* Ca8As2S5 (No. 36), (130) surface plane: r2SCAN surface energy σ 0.55 J/m^2
* D019 YAl3 (P63/mmc): r2SCAN crystal density 3.59 g/cm^3, cohesive energy E_c 4.19 eV/atom, total DOS at the Fermi energy 0.34 per eV per atom [experimental value: YAl3 (hexagonal, high-temperature): density 3.6 g/cm³]
* BaPbHf2O6 (Fm-3m): r2SCAN bulk modulus B_0 179 GPa
* Hg2AgBSe4 (No. 82): HSE06 theoretical energy gap 0.67 eV
* Cu6Pd (No. 166): r2SCAN ΔE_f -0.01 eV/atom
* IrRh5Co6Ta4 (No. 119), (111) surface plane: r2SCAN surface energy σ 2.46 J/m^2
* V7Lu3SbSiO24 (No. 1): HSE06 cell volume per atom 11.5 A^3/atom
* Tm2SrO4 (No. 63): r2SCAN (remark: 4f moments left out) net magnetic moment μ 0.00 Bohr magnetons per atom
* Cs18Br19 (No. 2): r2SCAN+rVV10 crystal density 4.51 g/cm^3, energy relative to competing phases 15 meV per atom, cohesive energy E_c 3.13 eV/atom
* zinc-blende MnN: OFR2 maximum atomic magnetic moment μ_max 1.63 Bohr magnetons, magnetisation μ_0M 0.00 T, Fermi-level spin polarization magnitude 0.00 %, magnetic energy difference ΔE = E_other − E_FM (lowest-energy other order) -53 meV per magnetic atom [experimental value: MnN (theta-MnN, tetragonally distorted NaCl type, I4/mmm): ordered moment 3.3 μB (for Mn, 300 K, neutron powder diffraction)]
* IrAgO3 (No. 2): r2SCAN shear modulus of elasticity 22 GPa, modulus of elasticity 60 GPa
* Sn2CaTe3 (No. 123), neutral Ca monovacancy: r2SCAN total magnetic moment change ΔM upon vacancy formation 0.00 Bohr magnetons